## BeP2O6 (space group C2221)
r2SCAN+rVV10 results
lowest zone-center optical phonon frequency: 24 cm^-1
highest zone-centre phonon wavenumber with the longitudinal-optical (LO) correction: 1364 cm^-1

## Ir4MgY (space group F-43m, No. 216)
r2SCAN results
lowest zone-center optical phonon frequency: 45 cm^-1
maximum phonon frequency ω_max at the Gamma point (no NAC): 244 cm^-1

## α-rubidium azide (space group I4/mcm, No. 140)
r2SCAN+rVV10 results
lowest zone-center optical phonon frequency: 67 cm^-1
highest zone-centre phonon wavenumber with the longitudinal-optical (LO) correction: 2158 cm^-1

## lithium nickelate (LiNiO2) (space group C2/m, No. 12)
r2SCAN results
lowest zone-center optical phonon frequency: 232 cm^-1
maximum phonon frequency ω_max at the Gamma point (no NAC): 602 cm^-1
experiment: LiNiO2 (R-3m): highest zone-centre phonon = 545 cm⁻¹ (powder, Raman scattering)

## BF5Mg (space group C2/c, No. 15)
r2SCAN+rVV10 results
lowest zone-center optical phonon frequency: 56 cm^-1
highest zone-centre phonon wavenumber with the longitudinal-optical (LO) correction: 1198 cm^-1

## beryllium diphosphate (Be2P2O7) (space group C2/m, No. 12)
r2SCAN+rVV10 results
lowest zone-center optical phonon frequency: 112 cm^-1
highest zone-centre phonon wavenumber with the longitudinal-optical (LO) correction: 1338 cm^-1

## AgHPd3 (space group Pm-3m, No. 221)
PBE results
lowest zone-center optical phonon frequency: 127 cm^-1
maximum phonon frequency ω_max at the Gamma point (no NAC): 279 cm^-1

## AsF3O3Y2 (space group P-1, No. 2)
r2SCAN+D4 results
lowest zone-center optical phonon frequency: 52 cm^-1
highest zone-centre phonon wavenumber with the longitudinal-optical (LO) correction: 788 cm^-1
smallest principal static dielectric constant: 6.15

## KLi2NaO8S2 (space group P-3m1, No. 164)
r2SCAN+rVV10 results
lowest zone-center optical phonon frequency: -190 cm^-1
highest zone-centre phonon wavenumber with the longitudinal-optical (LO) correction: 1228 cm^-1

## K2ThSb2 (space group P-3m1)
r2SCAN+rVV10 results
lowest zone-center optical phonon frequency: 84 cm^-1
highest zone-centre phonon wavenumber with the longitudinal-optical (LO) correction: 163 cm^-1
average polar-mode frequency ⟨ω⟩: 97 cm^-1

## Na2S4SnSr (space group Fmm2, No. 42)
r2SCAN+rVV10 results
lowest zone-center optical phonon frequency: 51 cm^-1
highest zone-centre phonon wavenumber with the longitudinal-optical (LO) correction: 382 cm^-1

## FOPbTl (space group Pmc21, No. 26)
r2SCAN+rVV10 results
lowest zone-center optical phonon frequency: 38 cm^-1
highest zone-centre phonon wavenumber with the longitudinal-optical (LO) correction: 550 cm^-1
smallest principal static dielectric constant: 10.05

## BBe3F16K4Li3 (space group P-43n, No. 218)
r2SCAN+rVV10 results
lowest zone-center optical phonon frequency: -28 cm^-1
highest zone-centre phonon wavenumber with the longitudinal-optical (LO) correction: 1093 cm^-1

## Cs2PbBi2Te5 (space group R3m)
r2SCAN+rVV10 results
lowest zone-center optical phonon frequency: 20 cm^-1
highest zone-centre phonon wavenumber with the longitudinal-optical (LO) correction: 141 cm^-1
average polar-mode frequency ⟨ω⟩: 59 cm^-1

## BeAl2Po4 (space group I-4)
r2SCAN+rVV10 results
lowest zone-center optical phonon frequency: 55 cm^-1
highest zone-centre phonon wavenumber with the longitudinal-optical (LO) correction: 440 cm^-1

## CaSn2N2 (space group P-3m1)
r2SCAN+rVV10 results
lowest zone-center optical phonon frequency: 68 cm^-1
highest zone-centre phonon wavenumber with the longitudinal-optical (LO) correction: 571 cm^-1